Simulation summary

Compound & Space group & Case & Method & Remark & Highest-frequency Γ mode without LO–TO splitting [1/cm] & experiment \\
\hline
GeBi$_2$S$_4$ & No. 166 & at 1.5 GPa & LDA & without LO-TO splitting & 281 & - \\
wolframite-type MgWO$_4$ & No. 13 & -2% biaxial strain in the (001) plane & PBEsol & without LO-TO splitting & 921 & unstrained MgWO4 (wolframite, P2/c): highest zone-centre phonon 916.8 cm⁻¹ (single crystal, Raman scattering) \\
MgInAlTe4 & I-4 & - & r2SCAN & without LO-TO splitting & 313 & - \\
As4Se3 & Pnma & - & PET-OMat-S+D3(BJ) (machine-learned potential) & without LO-TO splitting & 271 & - \\
ZnGeO$_3$ & No. 38 & - & HSE06 & without LO-TO splitting & 863 & - \\
barium selenide BaSe$_3$ & No. 113 & at 1.5 GPa & PBEsol & without LO-TO splitting & 242 & - \\
intermetallic VWRhPt & No. 47 & +4.5% shear strain between [100] and [001] & PET-OMat-S (machine-learned potential) & without LO-TO splitting & 242 & - \\
intermetallic MgZr$_6$Sn & No. 187 & - & PBEsol & without LO-TO splitting & 266 & - \\
intermetallic Pd$_2$Sn$_3$ & No. 164 & - & r2SCAN & without LO-TO splitting & 146 & - \\
yttrium copper antimonide YCu$_6$Sb & No. 123 & - & PBEsol & without LO-TO splitting & 222 & - \\
hafnium titanium indium carbide Hf$_2$TiInC & No. 123 & - & r2SCAN & without LO-TO splitting & 606 & - \\
CaBiAsO6 & P312 & +1% biaxial strain in the (11-20) plane, other dimensions held & r2SCAN & without LO-TO splitting & 653 & - \\
Ba$_2$MnTeO$_6$ & No. 225 & - & PBE0 & not the ground state; without LO-TO splitting & 718 & - \\
Ta3As5 & Cmcm & - & PBEsol & without LO-TO splitting & 284 & - \\
ordered Cd$_{0.75}$Zn$_{0.25}$Se & No. 38 & +1.2% shear strain between [010] and [100] & PBEsol & without LO-TO splitting & 195 & - \\
barium zinc arsenide Ba$_3$Zn$_2$As$_4$ & No. 12 & - & PBEsol & without LO-TO splitting & 241 & - \\
Sr6Se3TeS2 & C2/m & - & PBEsol & without LO-TO splitting & 204 & - \\
intermetallic Pd$_7$In & No. 139 & +3% uniaxial strain along [100] & PET-MAD-S 1.6 (machine-learned potential) & without LO-TO splitting & 211 & - \\
intermetallic BaAg$_2$ZnSn & No. 44 & - & PBEsol & without LO-TO splitting & 168 & - \\
calcium rhenium fluoride CaReF$_6$ & No. 166 & on the lattice of SrReF6 & SevenNet-0+D3(BJ) (machine-learned potential) & doubtful: it relaxed to a cell whose proportions differ from the given one's by over 8%; without LO-TO splitting & 718 & - \\
SrMgOTe & P63mc & - & HISS & without LO-TO splitting & 671 & - \\
magnesium hafnium fluoride MgHfF$_6$ & No. 148 & - & r2SCAN & without LO-TO splitting & 668 & - \\
Ba$_2$Ag$_5$AsSe$_5$S & No. 8 & - & r2SCAN & without LO-TO splitting & 246 & - \\
AlB$_4$N$_5$ & No. 119 & +1% uniaxial strain along [110] & r2SCAN & without LO-TO splitting & 1206 & - \\